Simulation summary

Compound; Space group; Functional; Result; measured
Heusler Co2TiAl; Fm-3m; vdW-DF2; volume 13.0 Å³/atom; -
RbY(TeO3)2; Pnma; HSEsol; "lattice constant a 13.620 Å; lattice constant b 6.009 Å; lattice constant c 8.618 Å"; a = 13.728, b = 6.041, c = 8.632 Å (298 K, diffraction, on the paper's own axes)
hexagonal YAlO3; P63/mmc; r2SCAN0; volume 11.6 Å³/atom; volume = 12.34 Å³/atom (diffraction)
zircon-type GdVO4; -; PBE+U; bulk modulus 119 GPa; bulk modulus = 114.6 GPa (powder, ultrasonic measurements)